Crystal	Space group	Theory	Remark	Theoretical E<sub>g</sub> [eV]	experiment
MgZn2Te3	Cc	HSE06	-	2.6	-
MgNi<sub>4</sub>O<sub>8</sub>	R-3m, No. 166	HSE06	-	2.0	-
KNaTe	Pnma, No. 62	G0W0 with spin-orbit coupling	-	3.7	-
SiSe (silicon monoselenide)	Fm-3m, No. 225	HSE06	-	0.0	-
Al2CS	I-42d	DD-r²SCANH	-	3.0	-
6R-calcium digermanide	R-3m, No. 166	r2SCAN	-	0.0	-
Sm<sub>2</sub>MgRh<sub>2</sub>	Immm, No. 71	r2SCAN	4f levels left out	0.0	-
Cu<sub>2</sub>ZnSiSe<sub>3</sub>S	Cm, No. 8	HSE06	-	1.8	-
MnGa<sub>2</sub>Se<sub>4</sub> (manganese selenogallate)	I-4, No. 82	r2SCAN	-	2.1	band gap 2.67 eV (defective chalcopyrite, single crystal, 0 K, temperature-dependent optical absorption)
In<sub>2</sub>O(PO<sub>4</sub>)	C2/m, No. 12	DD-RSH-CAM with spin-orbit coupling	-	4.2	-
double perovskite Ba<sub>2</sub>MgTeO<sub>6</sub>	-	HSE06	-	3.9	-
MgTiN<sub>2</sub>	R-3m, No. 166	SCAN	-	0.6	-
Al<sub>5</sub>C<sub>3</sub>N	P6<sub>3</sub>mc, No. 186	HSE06	-	1.6	Al5C3N (alloy, P63/mmc): band gap 2.2 eV
Na<sub>2</sub>W<sub>2</sub>O<sub>7</sub> (disodium ditungstate)	Cmc2<sub>1</sub>, No. 36	HSE06	-	3.5	-
K<sub>2</sub>Mg<sub>3</sub>H<sub>8</sub>	C2/m, No. 12	HSE06	-	4.4	-
Bi<sub>6</sub>O<sub>8</sub>S	R-3, No. 148	HSE06	-	2.9	-
ZnIn2SnO6	R3	HSE06	-	3.0	-
Ba<sub>10</sub>Gd<sub>2</sub>Y<sub>3</sub>Cu<sub>15</sub>O<sub>35</sub>	P2/m, No. 10	HSE06	-	0.0	-
gamma-barium aluminum pentafluoride	-	r²SCAN+rVV10	-	8.5	-
FeNiSb<sub>4</sub>	P2<sub>1</sub>/c, No. 14	r2SCAN	-	0.0	-
YIr3	R-3m	r2SCAN	-	0.0	band gap 0 eV (a metal, no gap)
RbLiMoO<sub>4</sub> (lithium rubidium molybdate)	Cc, No. 9	HSE06	-	6.1	-
Cs2PtAs2	Cmcm	HSE06	-	1.5	-
NaYO<sub>2</sub> (sodium yttrium oxide)	C2/c, No. 15	HSE06	-	5.9	-
BaIn<sub>2</sub>P<sub>2</sub>	P2<sub>1</sub>/m, No. 11	QSGW	-	1.2	-
Li<sub>2</sub>FeTiO<sub>4</sub>	Cm, No. 8	HSE06	-	2.0	-
CaB<sub>2</sub>C<sub>4</sub>	Amm2, No. 38	r2SCAN	-	0.1	-
GdMn<sub>2</sub>	R-3m, No. 166	r2SCAN	-	0.0	-
LiCu2TaSe4	P-42m	r²SCAN+rVV10	-	1.6	-
FeO (ferrous oxide)	C2/c, No. 15	HSE06	-	2.3	-
stannite Cu<sub>2</sub>BeSnSe<sub>4</sub>	-	r2SCAN	-	0.0	-
antifluorite disodium telluride	-	HSE06	-	2.9	-